Relaxed structures from a DFT study of interstitial Ta in Sb2S3 (Pnma)

They can include metastable forms and reference structures, such as a clean host or a free molecule. Learned potentials proposed many of the starting structures, and made any amorphous part.

A periodic cell (S36Sb24Ta, charge +3), relaxed in r2SCAN+rVV10 with forces of up to 0.31 eV/Å left:
61
Lattice="0 0 -11.2231 0 -11.4668 0 -11.522 0 0" pbc="T T T"
Sb -7.707 -10.3 -11.111
Sb -9.572 -6.975 -10.578
S -2.035 -1.523 -10.487
Sb -5.777 -6.942 -10.366
Sb -1.942 -6.18 -10.15
S -9.476 -1.529 -10.194
S -5.765 -1.514 -10.19
S -9.615 -9.219 -9.52
S -5.72 -9.203 -9.421
Sb -3.858 -2.918 -9.394
S -1.915 -9.137 -9.214
Sb -0.427 -3.766 -9.244
Sb -7.679 -2.669 -8.966
Ta -1.848 -11.369 -8.796
S -7.691 -6.279 -8.712
S -11.435 -6.209 -8.667
S -3.885 -6.117 -8.53
S -3.632 -0.364 -7.494
S -7.662 -0.578 -7.385
S -0.117 -0.368 -7.415
Sb -7.646 -8.285 -7.16
Sb -3.805 -8.272 -7.002
Sb -11.447 -8.511 -6.678
S -9.645 -3.441 -6.58
S -5.627 -3.421 -6.61
S -1.897 -3.484 -6.535
S -5.781 -7.136 -5.873
S -9.512 -7.135 -5.826
S -1.833 -7.133 -5.838
Sb -9.409 -1.204 -5.598
Sb -5.859 -1.22 -5.596
Sb -1.852 -1.299 -5.443
Sb -3.858 -4.576 -4.944
Sb -11.391 -4.606 -4.831
Sb -7.723 -4.606 -4.849
S -7.722 -10.049 -4.538
S -11.497 -9.919 -4.498
S -3.848 -9.898 -4.548
S -7.623 -2.158 -3.999
S -3.78 -2.339 -3.793
S -0.011 -2.296 -3.798
Sb -5.784 -8.876 -3.271
Sb -9.527 -8.822 -3.228
Sb -2.012 -8.775 -3.131
S -1.893 -5.26 -3.106
S -5.8 -5.138 -3.119
S -9.494 -5.029 -3.091
Sb -1.859 -3.132 -1.962
S -1.901 -10.942 -1.857
S -5.777 -10.97 -1.815
S -9.591 -10.926 -1.754
Sb -5.836 -3.168 -1.555
Sb -9.404 -2.877 -1.201
S -3.844 -8.009 -1.132
S -7.644 -8.035 -0.953
S -0.028 -8.012 -0.994
S -11.342 -4.283 -0.457
S -3.882 -4.267 -0.372
Sb -3.935 -10.266 -0.224
S -7.632 -4.359 -0.225
Sb -11.451 -10.268 -0.125

A periodic cell (S36Sb24Ta, charge +3, atomic moments summing to 1.2 μB), relaxed in r2SCAN+rVV10 with forces of up to 0.20 eV/Å left:
61
Lattice="0 0 -11.2231 0 -11.4668 0 -11.522 0 0" pbc="T T T"
Sb -9.582 -6.969 -10.577
Sb -5.715 -6.914 -10.438
Sb -1.919 -6.934 -10.417
S -9.627 -1.426 -10.053
S -2.19 -1.19 -10.067
S -5.586 -1.2 -10.023
S -9.593 -9.297 -9.638
S -5.755 -9.323 -9.542
S -1.906 -9.313 -9.383
Ta -3.855 -10.811 -9.231
Sb -3.869 -2.687 -8.991
S -11.521 -6.328 -8.785
S -7.664 -6.345 -8.796
S -3.839 -6.31 -8.698
Sb -7.721 -2.46 -8.721
Sb -11.511 -2.432 -8.699
S -7.669 -0.436 -7.267
S -0.058 -0.414 -7.257
Sb -11.441 -8.307 -7.154
Sb -7.702 -8.308 -7.158
S -3.851 -0.629 -7.222
Sb -3.777 -8.339 -7.103
S -9.638 -3.315 -6.772
S -5.793 -3.418 -6.508
S -1.901 -3.394 -6.491
S -5.789 -7.182 -5.956
S -9.555 -7.1 -5.969
S -1.773 -7.128 -5.911
Sb -9.621 -1.079 -5.625
Sb -5.894 -1.208 -5.395
Sb -1.826 -1.185 -5.34
Sb -3.83 -4.512 -4.899
Sb -0.002 -4.583 -4.789
S -3.855 -9.895 -4.674
Sb -7.666 -4.585 -4.744
S -11.489 -9.97 -4.62
S -7.751 -9.982 -4.61
S -11.491 -2.278 -3.8
S -7.735 -2.271 -3.827
S -3.851 -2.311 -3.778
Sb -5.81 -8.771 -3.476
Sb -1.893 -8.769 -3.459
Sb -9.619 -8.862 -3.297
S -5.778 -5.196 -3.077
S -1.895 -5.195 -3.09
S -9.598 -5.172 -3.008
S -5.787 -10.988 -2.067
S -1.895 -10.988 -2.074
S -9.631 -10.963 -1.856
Sb -5.787 -3.188 -1.555
Sb -1.885 -3.189 -1.579
Sb -9.599 -3.187 -1.404
S -3.84 -7.963 -1.263
S -7.641 -8.081 -1.04
S -0.048 -8.077 -1.032
Sb -3.836 -10.31 -0.76
S -3.839 -4.241 -0.252
S -7.633 -4.26 -0.195
S -0.024 -4.258 -0.208
Sb -7.735 -10.359 -0.109
Sb -11.467 -10.338 -0.08

A periodic cell (S36Sb24Ta, charge +1), relaxed in r2SCAN+rVV10 with forces of up to 0.28 eV/Å left:
61
Lattice="0 0 -11.2231 0 -11.4668 0 -11.522 0 0" pbc="T T T"
Sb -1.83 -6.609 -11.164
Sb -3.748 -10.369 -11.061
Sb -9.357 -6.82 -10.477
Sb -5.571 -6.899 -10.406
S -2.018 -1.499 -10.255
S -9.697 -1.398 -10.223
S -5.842 -1.411 -10.202
S -5.73 -9.226 -9.562
S -9.553 -9.099 -9.548
S -1.837 -9.576 -9.275
Sb -3.931 -2.563 -8.956
Sb -0.071 -2.581 -9
Sb -7.765 -2.506 -8.939
S -7.556 -6.255 -8.721
S -3.773 -6.404 -8.558
S -11.266 -5.991 -8.631
Ta -1.47 -7.441 -8.401
S -0.111 -0.577 -7.431
S -7.762 -0.478 -7.438
S -3.913 -0.541 -7.432
Sb -7.685 -8.269 -7.056
Sb -10.872 -9.097 -6.999
Sb -4.13 -8.415 -6.811
S -9.679 -3.396 -6.677
S -5.846 -3.417 -6.68
S -1.998 -3.442 -6.662
S -2.131 -7.219 -6.028
S -9.56 -7.164 -5.947
S -5.908 -7.07 -5.722
Sb -5.847 -1.165 -5.689
Sb -2.026 -1.185 -5.662
Sb -9.68 -1.127 -5.706
Sb -7.748 -4.5 -4.862
Sb -3.911 -4.52 -4.913
Sb -0.035 -4.521 -4.912
S -0.042 -9.931 -4.59
S -7.678 -9.996 -4.511
S -3.894 -9.979 -4.509
S -0.076 -2.265 -3.928
S -7.752 -2.218 -3.93
S -3.923 -2.249 -3.921
Sb -9.575 -8.828 -3.311
Sb -5.811 -8.858 -3.23
Sb -1.953 -8.883 -3.186
S -1.984 -5.171 -3.189
S -9.651 -5.126 -3.131
S -5.845 -5.134 -3.125
S -9.629 -10.869 -1.826
S -1.886 -10.935 -1.783
S -5.696 -10.882 -1.739
Sb -1.981 -3.153 -1.65
Sb -9.6 -3.084 -1.612
Sb -5.836 -3.112 -1.619
S -7.655 -7.976 -1.028
S -0.027 -7.999 -1.04
S -3.692 -8.057 -0.875
S -3.923 -4.249 -0.382
S -0.001 -4.206 -0.397
S -7.727 -4.242 -0.334
Sb -11.451 -10.309 -0.023
Sb -7.587 -10.277 -0.038

A periodic cell (S36Sb24Ta, charge -1), relaxed in r2SCAN+rVV10 with forces of up to 0.14 eV/Å left:
61
Lattice="0 0 -11.2231 0 -11.4668 0 -11.522 0 0" pbc="T T T"
Sb -7.653 -10.168 -11.161
Sb -5.662 -6.818 -10.362
Sb -1.911 -6.498 -10.372
Sb -9.703 -6.85 -10.341
S -1.946 -1.571 -10.283
S -9.645 -1.448 -10.235
S -5.779 -1.44 -10.243
S -5.788 -9.131 -9.554
S -9.533 -9.124 -9.466
S -1.939 -9.838 -9.134
Sb -3.891 -2.677 -9.078
Sb -0.005 -2.694 -9.061
Sb -7.708 -2.56 -8.974
S -7.628 -6.206 -8.643
S -3.746 -6.22 -8.563
S -0.132 -6.172 -8.545
Ta -1.917 -7.93 -7.965
S -3.824 -0.682 -7.471
S -0.036 -0.685 -7.48
S -7.691 -0.493 -7.504
Sb -7.629 -8.207 -7.051
Sb -10.946 -9.177 -6.852
Sb -4.375 -9.153 -6.797
S -9.592 -3.438 -6.729
S -5.771 -3.442 -6.709
S -1.918 -3.513 -6.638
S -9.628 -7.196 -5.946
S -5.668 -7.172 -5.878
Sb -5.77 -1.159 -5.769
Sb -9.618 -1.148 -5.779
Sb -1.926 -1.248 -5.651
S -1.899 -7.014 -5.645
Sb -3.834 -4.601 -4.926
Sb -0.05 -4.6 -4.934
Sb -7.702 -4.548 -4.946
S -3.781 -9.913 -4.462
S -0.081 -9.933 -4.519
S -7.705 -9.896 -4.433
S -11.513 -2.267 -3.961
S -7.688 -2.269 -4.014
S -3.857 -2.27 -3.952
Sb -1.913 -8.418 -3.514
Sb -9.606 -8.781 -3.196
Sb -5.825 -8.738 -3.165
S -9.56 -5.154 -3.156
S -5.791 -5.15 -3.154
S -1.921 -5.104 -3.137
S -9.652 -10.869 -1.798
S -5.741 -10.853 -1.797
S -1.896 -10.765 -1.817
Sb -9.535 -3.121 -1.665
Sb -5.79 -3.106 -1.68
Sb -1.896 -3.034 -1.656
S -7.699 -7.931 -1.034
S -3.803 -7.9 -0.917
S -0.011 -7.901 -0.845
S -11.458 -4.215 -0.46
S -3.858 -4.193 -0.456
S -7.657 -4.25 -0.371
Sb -0.025 -10.26 -0.128
Sb -3.807 -10.231 -0.141

A periodic cell (S36Sb24Ta, charge -3), relaxed in r2SCAN+rVV10 with forces of up to 0.14 eV/Å left:
61
Lattice="0 0 -11.2231 0 -11.4668 0 -11.522 0 0" pbc="T T T"
Sb -7.693 -10.189 -11.149
Sb -9.64 -6.796 -10.26
Sb -5.677 -6.779 -10.294
Sb -1.894 -6.455 -10.295
S -1.951 -1.604 -10.305
S -9.666 -1.53 -10.267
S -5.778 -1.511 -10.27
S -5.688 -9.047 -9.377
S -9.599 -9.023 -9.271
S -1.94 -9.763 -9.174
Sb -3.879 -2.761 -9.127
Sb -0.035 -2.782 -9.098
Sb -7.72 -2.641 -9.017
S -7.614 -6.172 -8.503
S -3.714 -6.196 -8.408
S -0.153 -6.173 -8.381
Ta -1.927 -7.875 -7.913
S -0.044 -0.731 -7.565
S -7.701 -0.554 -7.584
S -3.816 -0.732 -7.548
Sb -7.614 -8.341 -7.218
Sb -11.057 -9.29 -6.767
S -9.61 -3.457 -6.783
S -5.769 -3.465 -6.77
Sb -4.302 -9.275 -6.718
S -1.924 -3.532 -6.665
S -9.565 -7.332 -5.895
Sb -9.633 -1.14 -5.857
S -5.721 -7.284 -5.845
Sb -5.757 -1.17 -5.839
Sb -1.931 -1.218 -5.685
S -1.927 -7.041 -5.573
Sb -7.701 -4.574 -4.972
Sb -3.811 -4.632 -4.989
Sb -0.082 -4.62 -4.995
S -7.693 -10.151 -4.666
S -0.158 -10.063 -4.492
S -3.703 -10.078 -4.448
S -7.688 -2.278 -4.081
S -11.518 -2.282 -4.005
S -3.865 -2.278 -4.007
Sb -1.915 -8.602 -3.51
Sb -9.159 -8.503 -3.489
Sb -6.218 -8.517 -3.441
S -9.558 -5.138 -3.195
S -5.794 -5.13 -3.191
S -1.933 -5.091 -3.177
S -9.495 -10.689 -1.698
S -5.917 -10.664 -1.704
S -1.876 -10.749 -1.7
Sb -9.536 -3.086 -1.7
Sb -5.787 -3.076 -1.712
Sb -1.894 -3.014 -1.719
S -3.796 -7.788 -0.8
S -11.503 -7.784 -0.748
S -7.691 -7.76 -0.606
S -11.465 -4.213 -0.538
S -3.856 -4.202 -0.525
S -7.658 -4.255 -0.429
Sb -11.49 -10.153 -0.096
Sb -3.877 -10.117 -0.066

A periodic cell (S36Sb24Ta, charge +5), relaxed in r2SCAN+rVV10 with forces of up to 0.16 eV/Å left:
61
Lattice="0 0 -11.2231 0 -11.4668 0 -11.522 0 0" pbc="T T T"
Sb -9.618 -7.022 -10.583
Sb -5.763 -7.025 -10.422
Sb -1.967 -6.997 -10.406
S -9.577 -1.522 -10.051
S -5.517 -1.272 -10.099
S -2.176 -1.244 -10.093
S -9.625 -9.347 -9.621
S -2.003 -9.411 -9.461
S -5.692 -9.419 -9.417
Sb -3.822 -2.95 -9.341
Ta -3.842 -10.992 -9.233
S -7.667 -6.403 -8.807
S -0.047 -6.39 -8.802
S -3.843 -6.327 -8.706
Sb -7.691 -2.51 -8.671
Sb -11.433 -2.532 -8.642
S -7.615 -0.437 -7.305
S -0.013 -0.436 -7.306
S -3.829 -0.424 -7.166
Sb -11.495 -8.335 -7.122
Sb -7.699 -8.345 -7.119
Sb -3.824 -8.268 -6.955
S -9.58 -3.311 -6.828
S -5.728 -3.38 -6.518
S -1.877 -3.378 -6.528
S -9.598 -7.131 -5.988
S -5.816 -7.121 -5.915
S -1.829 -7.121 -5.892
Sb -9.563 -1.021 -5.708
Sb -1.756 -1.199 -5.358
Sb -5.841 -1.2 -5.347
Sb -3.789 -4.494 -4.966
S -3.879 -9.837 -4.653
Sb -11.498 -4.597 -4.74
Sb -7.593 -4.596 -4.748
S -11.487 -9.983 -4.62
S -7.777 -9.984 -4.634
S -11.442 -2.273 -3.818
S -7.693 -2.28 -3.82
S -3.807 -2.302 -3.807
Sb -5.841 -8.775 -3.414
Sb -1.896 -8.781 -3.403
Sb -9.63 -8.865 -3.336
S -5.722 -5.214 -3.103
S -1.872 -5.202 -3.097
S -9.558 -5.167 -3.035
S -5.836 -11.041 -2.12
S -1.892 -11.042 -2.112
S -9.612 -10.995 -1.853
Sb -5.81 -3.179 -1.655
Sb -1.768 -3.174 -1.647
Sb -9.545 -3.216 -1.359
S -3.868 -8.045 -1.304
S -7.638 -8.127 -1.001
S -0.067 -8.137 -1.027
Sb -3.869 -10.397 -0.829
S -3.786 -4.289 -0.341
S -11.521 -4.295 -0.228
S -7.562 -4.301 -0.227
Sb -11.47 -10.4 -0.102
Sb -7.794 -10.409 -0.103

A periodic cell (S36Sb24Ta, charge -2, atomic moments summing to 0.5 μB), relaxed in r2SCAN+rVV10 with forces of up to 0.13 eV/Å left:
61
Lattice="0 0 -11.2231 0 -11.4668 0 -11.522 0 0" pbc="T T T"
Sb -7.654 -10.179 -11.21
Sb -1.917 -6.489 -10.368
Sb -9.716 -6.839 -10.275
Sb -5.675 -6.826 -10.317
S -1.946 -1.606 -10.286
S -9.645 -1.469 -10.238
S -5.777 -1.455 -10.249
S -5.777 -9.124 -9.496
S -9.546 -9.119 -9.44
S -1.932 -9.819 -9.256
Sb -3.893 -2.713 -9.08
Sb -0.01 -2.736 -9.057
Sb -7.706 -2.582 -8.999
S -7.646 -6.205 -8.604
S -3.703 -6.182 -8.551
S -0.135 -6.158 -8.534
Ta -1.929 -7.925 -7.937
S -3.813 -0.677 -7.512
S -0.04 -0.68 -7.507
S -7.692 -0.506 -7.527
Sb -7.642 -8.232 -7.03
Sb -11.011 -9.204 -6.829
Sb -4.33 -9.194 -6.822
S -1.921 -3.5 -6.662
S -9.602 -3.429 -6.742
S -5.765 -3.434 -6.729
S -9.636 -7.217 -5.923
S -5.656 -7.207 -5.896
Sb -9.621 -1.129 -5.797
Sb -5.761 -1.143 -5.797
Sb -1.92 -1.212 -5.688
S -1.914 -7.017 -5.628
Sb -7.71 -4.55 -4.952
Sb -0.054 -4.587 -4.95
Sb -3.839 -4.59 -4.94
S -7.7 -9.892 -4.476
S -0.091 -9.925 -4.483
S -3.788 -9.925 -4.429
S -11.517 -2.253 -3.981
S -7.688 -2.258 -4.041
S -3.858 -2.258 -3.965
Sb -1.926 -8.431 -3.491
Sb -9.566 -8.765 -3.157
Sb -5.824 -8.767 -3.176
S -9.559 -5.131 -3.17
S -5.797 -5.14 -3.17
S -1.925 -5.091 -3.15
S -9.604 -10.861 -1.784
S -5.78 -10.852 -1.796
S -1.895 -10.776 -1.776
Sb -9.528 -3.094 -1.662
Sb -5.789 -3.087 -1.7
Sb -1.898 -3.028 -1.655
S -7.691 -7.923 -1.018
S -3.801 -7.905 -0.875
S -0.003 -7.906 -0.843
S -11.449 -4.217 -0.483
S -3.861 -4.2 -0.481
S -7.656 -4.251 -0.392
Sb -3.756 -10.227 -0.06
Sb -0.053 -10.244 -0.072

A periodic cell (S36Sb24Ta, atomic moments summing to 0.6 μB), relaxed in r2SCAN+rVV10 with forces of up to 0.26 eV/Å left:
61
Lattice="0 0 -11.2231 0 -11.4668 0 -11.522 0 0" pbc="T T T"
Sb -1.893 -6.674 -10.699
Sb -5.753 -6.85 -10.385
Sb -9.53 -6.851 -10.336
S -9.645 -1.439 -10.217
S -5.782 -1.431 -10.221
S -1.943 -1.433 -10.208
S -1.917 -9.084 -9.683
S -5.702 -9.165 -9.576
S -9.622 -9.141 -9.509
Sb -0.032 -2.656 -9.062
Sb -3.863 -2.638 -9.068
Sb -7.709 -2.565 -8.975
S -3.585 -6.246 -8.766
S -0.287 -6.219 -8.753
S -7.618 -6.268 -8.682
Ta -1.936 -7.702 -7.598
S -3.816 -0.621 -7.453
S -0.05 -0.626 -7.454
S -7.697 -0.518 -7.483
Sb -7.628 -8.367 -6.897
Sb -10.967 -9.155 -6.841
Sb -4.39 -9.159 -6.81
S -9.594 -3.438 -6.675
S -5.78 -3.438 -6.676
S -1.926 -3.476 -6.63
S -9.613 -7.164 -5.968
S -5.688 -7.151 -5.902
Sb -9.628 -1.135 -5.756
Sb -5.776 -1.139 -5.756
Sb -1.935 -1.217 -5.659
S -1.93 -7.021 -5.461
Sb -7.712 -4.526 -4.92
Sb -3.862 -4.535 -4.878
Sb -0.03 -4.538 -4.886
S -7.694 -9.958 -4.591
S -0.002 -9.974 -4.476
S -3.848 -10.003 -4.432
S -7.69 -2.271 -3.917
S -11.515 -2.246 -3.922
S -3.87 -2.243 -3.911
Sb -9.567 -8.806 -3.251
Sb -5.793 -8.797 -3.244
Sb -1.914 -8.775 -3.101
S -9.594 -5.167 -3.128
S -5.775 -5.173 -3.126
S -1.925 -5.076 -3.087
S -9.535 -10.887 -1.813
S -5.829 -10.883 -1.807
S -1.893 -10.902 -1.799
Sb -9.558 -3.131 -1.665
Sb -5.786 -3.129 -1.681
Sb -1.912 -3.019 -1.649
S -11.437 -7.995 -1.102
S -3.911 -8.022 -1.127
S -7.683 -7.931 -0.965
S -7.668 -4.247 -0.367
S -3.81 -4.178 -0.388
S -0.002 -4.189 -0.383
Sb -3.888 -10.262 -0.053
Sb -11.454 -10.247 -0.054
Sb -7.666 -10.248 -0.017

A periodic cell (S36Sb24Ta, charge +2, atomic moments summing to 0.6 μB), relaxed in r2SCAN+rVV10 with forces of up to 0.32 eV/Å left:
61
Lattice="0 0 -11.2231 0 -11.4668 0 -11.522 0 0" pbc="T T T"
Sb -3.786 -10.342 -11.178
Sb -9.339 -6.834 -10.517
Sb -5.59 -6.896 -10.395
S -2.027 -1.451 -10.231
S -9.709 -1.395 -10.224
S -5.833 -1.418 -10.202
S -5.705 -9.225 -9.564
S -9.547 -9.108 -9.567
S -1.818 -9.437 -9.315
Sb -0.089 -2.542 -8.987
Sb -7.771 -2.496 -8.942
Sb -3.925 -2.544 -8.934
S -7.561 -6.257 -8.723
S -11.274 -5.993 -8.661
S -3.794 -6.367 -8.524
Ta -1.513 -7.375 -8.372
S -0.106 -0.554 -7.406
S -7.768 -0.493 -7.412
S -3.919 -0.526 -7.402
Sb -7.676 -8.273 -7.088
Sb -10.924 -9.039 -6.992
Sb -4.128 -8.424 -6.798
S -9.677 -3.415 -6.653
S -5.856 -3.425 -6.661
S -1.999 -3.438 -6.653
S -2.142 -7.215 -5.988
S -9.545 -7.174 -5.939
S -5.922 -7.086 -5.723
Sb -9.688 -1.153 -5.681
Sb -5.845 -1.173 -5.672
Sb -2.034 -1.187 -5.645
Sb -7.749 -4.521 -4.86
Sb -3.917 -4.53 -4.92
Sb -0.047 -4.535 -4.91
S -0.013 -9.929 -4.602
S -7.655 -10.031 -4.499
S -3.888 -9.974 -4.513
S -7.753 -2.262 -3.862
S -3.929 -2.265 -3.908
S -0.076 -2.288 -3.906
Sb -9.538 -8.831 -3.328
Sb -5.808 -8.854 -3.244
Sb -1.943 -8.872 -3.216
S -1.994 -5.169 -3.161
S -9.669 -5.182 -3.133
S -5.83 -5.186 -3.126
S -9.607 -10.869 -1.819
S -1.873 -10.923 -1.817
S -5.679 -10.898 -1.738
Sb -1.99 -3.126 -1.653
Sb -9.616 -3.151 -1.643
Sb -5.815 -3.183 -1.625
S -11.513 -7.978 -1.081
S -7.628 -7.98 -1.015
S -3.723 -8.018 -0.954
S -0.067 -4.23 -0.363
S -7.733 -4.265 -0.339
S -3.862 -4.283 -0.337
Sb -11.43 -10.3 -0.051
Sb -7.59 -10.279 0
Sb -1.813 -6.581 -0.022

A periodic cell (S36Sb24Ta, charge +4, atomic moments summing to 0.6 μB), relaxed in r2SCAN+rVV10 with forces of up to 0.15 eV/Å left:
61
Lattice="0 0 -11.2231 0 -11.4668 0 -11.522 0 0" pbc="T T T"
Sb -9.621 -7.021 -10.595
Sb -5.754 -7.025 -10.411
Sb -1.966 -7.004 -10.392
S -9.584 -1.503 -10.054
S -5.513 -1.287 -10.085
S -2.161 -1.266 -10.077
S -9.621 -9.333 -9.613
S -5.737 -9.41 -9.47
S -1.977 -9.409 -9.49
Sb -3.818 -2.943 -9.339
Ta -3.848 -10.985 -9.209
S -7.674 -6.391 -8.809
S -0.043 -6.386 -8.798
S -3.849 -6.32 -8.68
Sb -11.459 -2.51 -8.676
Sb -7.688 -2.502 -8.689
S -7.613 -0.436 -7.306
S -0.013 -0.437 -7.302
Sb -11.492 -8.331 -7.124
Sb -7.697 -8.33 -7.133
S -3.821 -0.433 -7.129
Sb -3.825 -8.281 -6.997
S -9.578 -3.316 -6.8
S -5.729 -3.379 -6.515
S -1.873 -3.378 -6.515
S -9.596 -7.131 -5.988
S -5.813 -7.131 -5.915
S -1.831 -7.129 -5.897
Sb -9.56 -1.039 -5.699
Sb -5.831 -1.187 -5.363
Sb -1.756 -1.186 -5.359
Sb -3.786 -4.493 -4.963
Sb -11.496 -4.593 -4.763
Sb -7.595 -4.592 -4.757
S -11.496 -9.984 -4.628
S -7.768 -9.988 -4.64
S -3.875 -9.85 -4.639
S -11.44 -2.278 -3.819
S -7.689 -2.283 -3.819
S -3.807 -2.303 -3.804
Sb -5.838 -8.785 -3.418
Sb -1.902 -8.782 -3.409
Sb -9.627 -8.897 -3.316
S -5.723 -5.219 -3.101
S -1.868 -5.204 -3.101
S -9.56 -5.166 -3.038
S -5.841 -11.041 -2.105
S -1.89 -11.033 -2.101
S -9.619 -11.001 -1.864
Sb -5.803 -3.185 -1.651
Sb -1.778 -3.184 -1.64
Sb -9.544 -3.207 -1.384
S -3.867 -8.04 -1.308
S -7.646 -8.129 -1.002
S -0.064 -8.135 -1.024
Sb -3.872 -10.387 -0.81
S -3.785 -4.305 -0.347
S -11.51 -4.287 -0.232
S -7.576 -4.289 -0.228
Sb -11.48 -10.401 -0.093
Sb -7.779 -10.407 -0.081

A periodic cell (S36Sb24Ta, charge -4, atomic moments summing to 0.5 μB), relaxed in r2SCAN+rVV10 with forces of up to 0.12 eV/Å left:
61
Lattice="0 0 -11.2231 0 -11.4668 0 -11.522 0 0" pbc="T T T"
Sb -7.719 -10.286 -11.165
Sb -3.865 -10.757 -11.059
Sb -0.137 -10.208 -11.06
S -1.717 -1.588 -10.355
Ta -3.928 -8.044 -10.327
Sb -9.762 -6.912 -10.266
S -9.631 -1.573 -10.296
S -5.948 -1.59 -10.326
Sb -2.297 -5.716 -10.064
Sb -5.477 -5.669 -10.016
Sb -3.854 -3.11 -9.503
S -9.563 -9.18 -9.333
S -5.754 -9.202 -9.319
S -2.099 -9.242 -9.322
Sb -11.494 -2.776 -9.143
Sb -7.734 -2.742 -9.128
S -11.495 -6.349 -8.493
S -7.704 -6.213 -8.447
S -3.845 -6.509 -8.171
S -11.511 -0.65 -7.578
S -7.676 -0.617 -7.591
S -3.82 -0.557 -7.507
Sb -7.552 -8.325 -7.186
Sb -11.478 -8.44 -6.96
S -9.562 -3.467 -6.699
S -5.739 -3.455 -6.721
S -1.915 -3.485 -6.703
Sb -3.817 -8.659 -6.576
Sb -5.69 -1.12 -5.906
Sb -1.946 -1.142 -5.893
S -9.594 -7.348 -5.774
Sb -9.585 -1.114 -5.812
S -5.749 -7.308 -5.693
S -1.878 -7.291 -5.674
Sb -7.64 -4.551 -5.056
Sb -11.461 -4.572 -4.999
Sb -3.768 -4.523 -4.914
S -0.04 -10.169 -4.484
S -7.744 -10.191 -4.413
S -3.8 -10.017 -4.28
S -11.423 -2.293 -4.02
S -7.717 -2.306 -4.011
S -3.825 -2.228 -3.968
Sb -9.633 -9.072 -3.262
S -9.568 -5.246 -3.229
S -5.758 -5.078 -3.205
S -1.855 -5.059 -3.189
Sb -1.933 -8.792 -3.058
Sb -5.885 -8.835 -2.945
Sb -5.919 -2.942 -1.877
Sb -9.567 -3.212 -1.779
Sb -1.666 -2.891 -1.804
S -9.695 -11.014 -1.601
S -5.737 -10.974 -1.65
S -1.969 -10.878 -1.598
S -3.909 -7.692 -1.465
S -7.683 -8.097 -1.021
S -0.017 -7.986 -0.823
S -3.77 -3.937 -0.714
S -11.498 -4.328 -0.494
S -7.622 -4.319 -0.488

A periodic cell (S36Sb24Ta, charge +3), relaxed in r2SCAN+rVV10 with forces of up to 0.17 eV/Å left:
61
Lattice="0 0 -11.2231 0 -11.4668 0 -11.522 0 0" pbc="T T T"
Sb -3.745 -10.191 -11.148
Sb -1.908 -6.857 -10.462
Sb -5.678 -6.827 -10.434
S -5.833 -1.422 -10.295
S -1.942 -1.441 -10.274
S -9.667 -1.511 -10.197
Sb -9.516 -6.833 -9.681
S -5.705 -9.125 -9.492
S -1.816 -9.104 -9.49
S -9.512 -9.172 -9.218
Sb -3.89 -2.566 -9.186
Sb -7.619 -2.59 -8.902
Sb -0.116 -2.539 -8.846
S -3.763 -6.199 -8.681
S -11.495 -6.193 -8.398
S -7.517 -6.228 -8.393
S -3.9 -0.585 -7.477
S -7.681 -0.534 -7.455
S -0.075 -0.5 -7.444
Sb -3.748 -8.267 -7.197
Sb -7.519 -8.476 -7.072
Sb -11.492 -8.418 -7.058
S -9.622 -3.418 -6.748
S -5.747 -3.471 -6.613
S -2.006 -3.467 -6.642
S -9.484 -7.389 -5.887
S -5.618 -7.205 -5.866
S -1.881 -7.177 -5.859
Sb -2.003 -1.112 -5.795
Sb -5.867 -1.141 -5.72
Sb -9.64 -1.216 -5.616
Sb -7.631 -4.515 -5.057
Sb -0.171 -4.532 -5.079
Sb -3.91 -4.606 -4.771
S -7.562 -10.057 -4.585
S -0.026 -10.029 -4.589
S -3.775 -10.046 -4.511
S -11.516 -2.302 -4.035
S -7.778 -2.305 -3.978
S -3.903 -2.302 -3.752
Sb -9.554 -8.882 -3.443
Sb -5.686 -8.846 -3.376
Sb -1.887 -8.831 -3.359
S -9.598 -5.528 -3.313
S -5.85 -5.22 -3.146
S -1.867 -5.096 -3.12
Sb -2.07 -2.903 -1.886
S -9.512 -10.908 -1.833
S -5.71 -10.805 -1.72
S -1.784 -10.797 -1.72
Sb -5.884 -3.186 -1.665
Sb -10.264 -2.582 -1.245
S -11.292 -7.751 -1.066
S -7.676 -7.751 -1.089
Ta -9.446 -5.628 -1.039
S -3.753 -7.885 -0.919
S -3.857 -4.135 -0.473
S -11.357 -4.557 -0.18
Sb -11.363 -10.121 -0.144
Sb -7.604 -10.104 -0.121
S -7.568 -4.502 -0.13

A periodic cell (S36Sb24Ta, charge +3), relaxed in r2SCAN+rVV10 with forces of up to 0.15 eV/Å left:
61
Lattice="0 0 -11.2231 0 -11.4668 0 -11.522 0 0" pbc="T T T"
Sb -0.027 -10.362 -11.22
Sb -9.588 -7.016 -10.527
Sb -5.69 -7.127 -10.322
Sb -1.945 -7.077 -10.338
S -1.903 -1.267 -10.271
S -5.651 -1.412 -10.19
S -9.66 -1.533 -10.132
S -9.61 -9.313 -9.53
S -1.991 -9.444 -9.403
Ta -3.779 -0.116 -9.363
S -5.641 -9.463 -9.341
Sb -4.024 -2.878 -8.787
Sb -0.075 -2.543 -8.778
S -7.625 -6.386 -8.746
S -0.034 -6.368 -8.739
Sb -7.779 -2.563 -8.685
S -3.81 -6.333 -8.644
S -0.056 -0.462 -7.387
S -7.667 -0.435 -7.399
S -3.82 -11.42 -7.078
Sb -11.48 -8.335 -7.117
Sb -7.678 -8.345 -7.116
Sb -3.82 -8.342 -7.036
S -9.593 -3.316 -6.824
S -2.025 -3.284 -6.687
S -5.656 -3.193 -6.742
S -9.575 -7.159 -5.938
S -5.804 -7.176 -5.874
S -1.817 -7.176 -5.863
Sb -9.623 -1.052 -5.699
Sb -1.82 -1.114 -5.483
Sb -5.88 -1.03 -5.479
Sb -3.829 -4.474 -4.932
Sb -11.512 -4.589 -4.837
Sb -7.727 -4.58 -4.8
S -11.498 -10.003 -4.579
S -7.742 -10.009 -4.589
S -3.866 -9.798 -4.512
S -11.473 -2.248 -3.978
S -7.692 -2.227 -3.972
S -3.859 -2.256 -3.857
Sb -5.854 -8.745 -3.384
Sb -1.869 -8.74 -3.375
Sb -9.625 -8.938 -3.246
S -5.799 -5.189 -3.179
S -1.879 -5.18 -3.196
S -9.603 -5.111 -3.152
S -5.852 -11.005 -2.045
S -1.853 -10.985 -2.039
S -9.602 -11.009 -1.78
Sb -5.743 -3.219 -1.606
Sb -1.898 -3.204 -1.608
Sb -9.577 -3.099 -1.307
S -3.843 -8.06 -1.183
S -0.013 -8.089 -0.977
S -7.662 -8.119 -0.947
Sb -3.867 -10.407 -0.748
S -3.796 -4.341 -0.438
S -7.638 -4.326 -0.291
S -0.002 -4.331 -0.308
Sb -7.764 -10.392 -0.016
